Within r2SCAN meta-GGA, lithium fluoride (LiF) (pressure: 7.5 GPa) is found to have a cell volume per atom of 7 Å^3/atom. In experiments on LiF (Fm-3m) at ambient pressure, the volume is 8.17 Å³/atom (diffraction).

Within DFT (PBE), rhombohedral ZnMg6O7 in R-3m, No. 166 ((11-20) in-plane biaxial strain of +0.5%) is found to have a cell volume per atom of 10 Å^3/atom.

quartz-type BPO4 in P3121 was studied in DFT (PBEsol), where its cell volume per atom equals 10 Å^3/atom. Experiment gives it a volume of 9.48 Å³/atom (diffraction).

Cr2O3 in R-3c (+2.25% uniaxial strain along [11-20]) was studied in rigid-ion Morse (force field), where its cell volume per atom equals 10 Å^3/atom. Experiment gives unstrained Cr2O3 (R-3c) a volume of 9.64 Å³/atom (298 K, diffraction).

Within PET-OMat-S (machine-learned potential), orthorhombic cadmium diphosphide (CdP2) in Pna21, No. 33 is found to have a cell volume per atom of 24 Å^3/atom. Experiment gives CdP2 (Pna21) a volume of 23.07 Å³/atom (diffraction).

Within PET-OMAD-S (machine-learned potential), Li3V3S5Se in Cm is found to have a cell volume per atom of 15 Å^3/atom.

Within DFT (PBEsol), trigonal GaInY2O6 in P-3m1, No. 164 is found to have a cell volume per atom of 14 Å^3/atom.

Within rev-vdW-DF2, hexagonal gallium nitride (GaN) in P63/mmc, No. 194 is found to have a cell volume per atom of 16 Å^3/atom. In the lab, GaN (P63mc) shows a volume of 11.52 Å³/atom (diffraction).

MgFe3Cr8O16 in P-4m2 was studied in PBE+U, where its cell volume per atom equals 11 Å^3/atom.

monoclinic V2W2S5Te3 in Cm, No. 8 ((100) in-plane biaxial strain of +2.4%) was studied in PBE+D3(BJ), where its cell volume per atom equals 20 Å^3/atom.

Within r2SCAN meta-GGA, Y2Sc2InGa2N7 in Imm2 (-1% biaxial strain in the (010) plane) is found to have a cell volume per atom of 12 Å^3/atom.

In3GaN4 in P3m1 (+1.5% biaxial strain in the (0001) plane) was studied in PET-OMat-S (machine-learned potential), where its cell volume per atom equals 15 Å^3/atom.

TaSiC2 in P63mc (+3.6% biaxial strain in the (0001) plane) was studied in SevenNet-0 (machine-learned potential) (remark: doubtful: it relaxed to a cell whose proportions differ from the given one's by over 8%), where its cell volume per atom equals 12 Å^3/atom.

Within DFT (PBE), NbWO4 in I-4m2 is found to have a cell volume per atom of 11 Å^3/atom.

Within DFT (PBE), rhombohedral Al2GaInO6 in R3, No. 146 ((0001) in-plane biaxial strain of +1.6%) is found to have a cell volume per atom of 10 Å^3/atom.

Within DFT (PBE), tetragonal iron (Fe) in I4/mmm, No. 139 ((100) in-plane biaxial strain of -3%) is found to have a cell volume per atom of 10 Å^3/atom. Experimentally, unstrained Fe (Im-3m) has a volume of 11.64 Å³/atom (10 K, diffraction).

hexagonal K3Cl2Br in P-6m2, No. 187 (P-6m2-type order, 19% pairs of dissimilar atoms) was studied in MACE-MPA-0+D3(BJ) (machine-learned potential), where its cell volume per atom equals 33 Å^3/atom.

Within DFT-LDA, trigonal AlGa2AsSb2 in P3m1, No. 156 ((0001) in-plane biaxial strain of +0.5%) is found to have a cell volume per atom of 26 Å^3/atom.

HfSnO4 in Cmmm (at 2.5 GPa) was studied in PET-OMat-S (machine-learned potential), where its cell volume per atom equals 13 Å^3/atom.

Within rigid-ion Morse (force field), HT-clinoenstatite magnesium metasilicate is found to have a cell volume per atom of 11 Å^3/atom. When MgSiO3 (Pbca) is measured, the volume is 10.42 Å³/atom (diffraction).

Within DFT (PBE), orthorhombic AlInN2 in Pna21, No. 33 (ε_[010] = +2%, uniaxial) is found to have a cell volume per atom of 13 Å^3/atom.

Within MACE-MPA-0 (machine-learned potential), monoclinic SnHfSr2O6 in C2/m, No. 12 is found to have a cell volume per atom of 14 Å^3/atom.

Within PBE+D3(BJ), Hg3Bi2S2Cl8 in C2/m (-3% biaxial strain in the (001) plane) is found to have a cell volume per atom of 26 Å^3/atom. When unstrained Hg3Bi2S2Cl8 (C2/m) is measured, the volume is 26.40 Å³/atom (293 K, diffraction).

Within MACE-MPA-0+D3(BJ) (machine-learned potential), ZnAl6SiN8 in Pm is found to have a cell volume per atom of 10 Å^3/atom.

Within DFT (PBEsol), tetragonal Pd3Fe in P4/mmm, No. 123 (remark: not the ground state) is found to have a cell volume per atom of 14 Å^3/atom.

orthorhombic TaScO2 in Pnnm, No. 58 ((100) in-plane biaxial strain of -0.5%) was studied in DFT (PBEsol), where its cell volume per atom equals 11 Å^3/atom.

Within r2SCAN meta-GGA, cubic silver selenide (Ag2Se) in Fm-3m, No. 225 ((001) in-plane biaxial strain of -2.4%) is found to have a cell volume per atom of 22 Å^3/atom. As measured, unstrained Ag2Se (P212121) has a volume of 19.86 Å³/atom (290 K, diffraction).

ScFeGa in Amm2 was studied in DFT (PBE), where its cell volume per atom equals 16 Å^3/atom.

Within DFT (PBE), tetragonal BiNaSSe in I41md, No. 109 ((110) in-plane biaxial strain of -1%) is found to have a cell volume per atom of 25 Å^3/atom.

rhombohedral CSi7 in R3m, No. 160 was studied in DFT (PBEsol), where its cell volume per atom equals 18 Å^3/atom.

Al4TeSeS2 in P3m1 was studied in SevenNet-0+D3(BJ) (machine-learned potential), where its cell volume per atom equals 24 Å^3/atom.

Within GFN1-xTB (tight binding), rhombohedral Ga4InN5 in R3m, No. 160 ((0001) in-plane biaxial strain of +3%) is found to have a cell volume per atom of 14 Å^3/atom.